DFT results

Compound & Space group & System & Theory & Theoretical smallest direct gap [eV] & experimental value \\
\hline
(11$\bar{2}$0) ordered In$_{0.6}$Ga$_{0.4}$P$_{0.4}$As$_{0.6}$ surface & R3m, no. 160 & 4.2-Å-thick slab & PBE & 1.828 & - \\
cesium monoxide (Cs$_2$O) & R$\bar{3}$m, no. 166 & (11$\bar{2}$0) surface, 6.4-Å-thick slab & HSE06@PBE & 1.877 & bulk Cs2O (R-3m): smallest direct gap 2.2 eV (powder, 4.2 K, optical absorption) \\